Task: estimate the DFT-PBEsol result for VAlO$_3$ [R$\bar{3}$].
Answer: lattice constant a 4.842 Å, lattice constant c 13.64 Å, density 4.531 g/cm³, mean distance to the nearest neighbour 1.881 Å, shortest distance from V to its first shell of neighbours 1.981 Å and longest distance from V to its first shell of neighbours 2.041 Å

Task: estimate the DFT-PBE result for zinc-blende GaP [F-43m] (at 4 GPa).
Answer: lattice constant a 5.417 Å, density 4.207 g/cm³ and mean distance to the nearest neighbour 2.346 Å
Measurements on GaP (F-43m) at ambient pressure find a = 5.451 Å (powder X-ray diffraction). Measurements on GaP (zinc blende, F-43m) at ambient pressure find a density of 4.138 g/cm³.